Formula, Symmetry, System, experimental value, Functional, Remark, Result
VCrC, P-31m, -, -, PBEsol+DMFT, -, largest lasting moment of a d shell in the paramagnet 0.353 μB; largest instantaneous moment of a d shell 1.969 μB; mass enhancement of the quasiparticles 1.377
Pd₅Ti₃, #123, -, -, EAM (force field), doubtful: it relaxed to a cell whose proportions differ from the given one's by over 8%, elastic constant C44 81.44 GPa; Poisson's ratio (Hill average) 0.411
μ-Fe₆Ta₇, -, -, -, EAM (force field), -, volume 14 Å³/atom
Al₄HgP₄Te, #160, -, -, HSE, -, calculated smallest direct gap 1.235 eV
SiSbTe₃, #1, -, -, OFR2, -, density of states within about 0.4 eV of the Fermi level 0.383 states/eV per atom
PbFe, #191, up-up-down magnetic order, -, GGA-PBEsol, -, net magnetic moment 0.3 μB/atom
MnMgTeO₆, #149, -, -, GGA-PBEsol, not the ground state, bulk modulus 131 GPa
Sr₄N₂FI, #166, constrained to the Sr₄N₂FBr lattice, -, HSE, -, calculated smallest direct gap 2.917 eV
ordered Ga₀.₆₂₅Al₀.₃₇₅As, #38, -, -, r²SCAN, -, mean electron effective mass 0.09 m_e
Cu₈CoTi₇, #25, "ε_[001] = +1.5%, uniaxial", -, EAM (force field), -, volume 14 Å³/atom
L10 NiFe, P4/mmm, -, "Fe0.5Ni0.5 (alloy, Fm-3m): ordered moment = 2.6 μB (for Fe, neutron diffraction and magnetometry)", PBEsol+SOC, -, "density of states within about 0.2 eV of the Fermi level 0.638 states/eV per atom; largest spin moment on one atom 2.532 μB; largest orbital moment on one atom, in size 0.046 μB"
HfTaNb, P3m1, -, -, MACE-MPA-0 (machine-learned potential), -, lowest optical phonon at the zone centre (negative if imaginary) 89.60 cm⁻¹
BaRhPb3, I4mm, -, -, GGA-PBEsol, -, bulk modulus 59 GPa
AlGa₄InN₆, #143, -, -, GFN1-xTB (tight binding), -, lowest optical phonon at the zone centre (negative if imaginary) 87.87 cm⁻¹
SrAgAs, P-6m2, -, -, GGA-PBEsol, without LO-TO splitting, highest zone-center phonon frequency 188 cm-1
MgHgSi2As4, Aem2, -, -, N12-SX, doubtful: it includes the strain energy of another functional's geometry, energy relative to the I-4 order 45.10 meV/atom
Ni₃CoGe₂Si₂, #38, -, -, SevenNet-0 (machine-learned potential), -, shear modulus (Hill average) 29.61 GPa; Young's modulus (Hill average) 84.42 GPa; Poisson's ratio (Hill average) 0.426; longitudinal speed of sound in a polycrystal 5.596 km/s; transverse speed of sound in a polycrystal 2.013 km/s; elastic Debye temperature 294.1 K
AlGa₄N₂As₃, #160, -, -, SevenNet-l3i5 (machine-learned potential), -, shear modulus (Hill average) 27.42 GPa; Young's modulus (Hill average) 73.36 GPa; elastic constant C11 104.2 GPa; elastic constant C12 58.49 GPa; elastic constant C13 50.46 GPa; elastic constant C33 158.6 GPa
AgPt7, R-3m, at 7.5 GPa, -, GGA-PBEsol, -, density of states within about 0.2 eV of the Fermi level 1.490 states/eV per atom
Ge₂Si₃C₂, #160, -, -, N12, -, density of states within about 0.4 eV of the Fermi level 0.132 states/eV per atom
Al₁₂Y, #225, -, -, HSE, -, calculated band gap 0.0 eV
InZr₃N₂, #194, at a pressure of 16 GPa, -, BEEF-vdW, -, calculated band gap 0.0 eV
YBiTe, P4/nmm, -, -, r²SCAN, -, calculated band gap 0.0 eV
ordered Cs₃OCl₀.₅Br₀.₅, #65, -, -, r²SCAN, -, shear modulus (Hill average) 6.64 GPa; Young's modulus (Hill average) 17.68 GPa; Poisson's ratio (Hill average) 0.332; longitudinal speed of sound in a polycrystal 2.504 km/s; transverse speed of sound in a polycrystal 1.255 km/s
B20 CrSi, -, -1.5% equibiaxial strain in (110), -, TPSS, "doubtful: the average over energy may be far from the value at the Fermi level itself, and can even change the other way", density of states within about 0.2 eV of the Fermi level 1.017 states/eV per atom
GaPd₂Co₂Sb, #187, -, -, MACE-MPA-0 (machine-learned potential), -, formation energy -0.2 eV/atom
KNp2Te6, Immm, +3% biaxial strain in the (001) plane, -, WC, -, density of states within about 0.2 eV of the Fermi level 2.055 states/eV per atom; spin polarisation near the Fermi level 91.31 %
Hf2MoSe3Te3, P3m1, -, -, HSE03, -, calculated band gap 0.0 eV
TiS₂, #194, -, -, vdW-DF-cx, -, density of states within about 0.2 eV of the Fermi level 0.386 states/eV per atom
SnNiLa₂, #62, -, -, SevenNet-0 (machine-learned potential), doubtful: it relaxed to a cell whose proportions differ from the given one's by over 8%, formation energy -0.6 eV/atom
Rh4NiCu5, P3m1, on the lattice of Co4NiCu5, -, r²SCAN, -, density of states within about 0.2 eV of the Fermi level 0.740 states/eV per atom; spin polarisation near the Fermi level -8.61 %; largest spin moment on one atom 0.726 μB
C₁₀H₇F₂N₃O, #2, at a pressure of 1 GPa, "C10H7F2N3O (P-1) at ambient pressure: volume = 10.66 Å³/atom (294 K, diffraction)", HSE06+D3, -, volume 10 Å³/atom